Computed values

We ran MACE-MPA-0 (machine-learned potential) on RbTl₂NbSe₄ [I-42m, #121] (at 2 GPa) and found that its V/N is 30.1 Å³/atom. We ran HSE06 hybrid DFT on Ag₃AuTe₂ [R32, #155] and found that its V/N is 25.7 Å³/atom. Measurements on Ag3AuTe2 (I4132) find a volume of 23.37 Å³/atom (diffraction). When Y4Se3S3 [Pmc21] (on the lattice of La4Se3S3) is calculated with HSE06 hybrid DFT (remark: doubtful: a control may not isolate what it is meant to, or may not be quite as described), the calculated energy gap is 1.92 eV. When WN [P63mc] is calculated with OFR2, the electronic density of states near the Fermi level (within about 0.4 eV) is 0.388 states/eV per atom. When Cs2Sn2Cl5I [Amm2] is calculated with HSE06 hybrid DFT, the V/N is 38.6 Å³/atom. We ran GGA-PBEsol on SrLaSi₂ [Cmcm, #63] and found that its calculated energy gap is 0.00 eV. We ran HSE06 hybrid DFT on Zn₂SnSiSbP₃ [P1, #1] and found that its D_calc is 4.478 g/cm³, its average nearest-neighbor distance ⟨dNN⟩ is 2.367 angstrom, its lattice parameter along the a axis is 5.687 angstrom, its lattice constant b is 5.716 angstrom, its c-axis lattice parameter is 6.873 angstrom and its P–neighbour distance averaged over the 4 closest atoms is 2.410 angstrom. We ran HSE06 hybrid DFT on niobium oxyphosphate [P4/nmm, #129] (+1.6% biaxial (100) strain at constant perpendicular cell length) and found that its calculated minimum vertical band gap is 5.169 eV, its E_strain is 4.356 meV atom⁻¹ and its mean in-plane stress (negative in compression) is 3.410 GPa.